Simulation summary

1. Ir2Pt [Cmcm, #63]: PET-OMat-S (machine-learned potential) V/N 14.9 Å³/atom
2. KAg2SbSe4 [I-42m]: DFT (r2SCAN) V/N 28.9 Å³/atom
3. Ta2Mn3Ni [R-3m, #166]: DFT (PBEsol) V/N 12.6 Å³/atom
4. Ti4CoIr3As4 [P-43m, #215]: DFT (r2SCAN) V/N 16.5 Å³/atom
5. In3Al2P4As [C2]: PET-OMAD-S (machine-learned potential) V/N 23.7 Å³/atom
6. Nb3VB4 [Pc, #7]: hybrid DFT (HSE06) V/N 10.7 Å³/atom
7. KTlTe2 [I4/mcm, #140]: hybrid DFT (HSE06) V/N 35.9 Å³/atom
8. ScAsTe [Pnma]: DFT (PBEsol) V/N 21.6 Å³/atom
9. V9Mo [C2/m]: DFT (PBEsol) V/N 13.1 Å³/atom
10. Sn2SiGeO8 [I-4m2, #119]: BLYP V/N 12.2 Å³/atom
11. RbKCuAuCl2Br4 [I-4m2, #119]: DFT (PBEsol) V/N 28.7 Å³/atom
12. Ca4BiSb3O14 [C2/m]: SOGGA11 V/N 13.8 Å³/atom
13. K2SrPbGe2O7 [P3, #143]: DFT (PBEsol) V/N 18.0 Å³/atom
14. YGaF6 [Fm-3m, #225]: hybrid DFT (HSE06) V/N 16.7 Å³/atom
15. CaSb2F12 [P-1, #2]: r²SCAN+D3(BJ) V/N 14.5 Å³/atom
16. LaPd2GaGe [P4/nmm, #129]: DFT (PBEsol) V/N 19.0 Å³/atom
17. Ti2N2S [Cmc21, #36]: PET-MAD-S 1.6 (machine-learned potential) V/N 18.4 Å³/atom
18. YU3Bi4 [Pm-3m, #221]: DFT (r2SCAN) V/N 33.8 Å³/atom
19. AuSn [Pnma, #62]: DFT (PBEsol) V/N 21.3 Å³/atom [expt.: AuSn (P63/mmc): volume = 22.35 Å³/atom (diffraction)]
20. TiPt5Au3 [Imm2, #44]: DFT (r2SCAN) V/N 15.9 Å³/atom
21. Fr4SbAs5 [Cm]: DFT (PBEsol) V/N 42.0 Å³/atom
22. Pt2CuGa [Fmmm]: PET-OMAD-S (machine-learned potential) V/N 13.7 Å³/atom
23. Ti3Pd2PtGe2Si [Amm2, #38]: DFT (r2SCAN) V/N 15.3 Å³/atom
24. tristrontium dibismuthide (Sr3Bi2) [P-3m1, #164]: DFT (r2SCAN) V/N 40.9 Å³/atom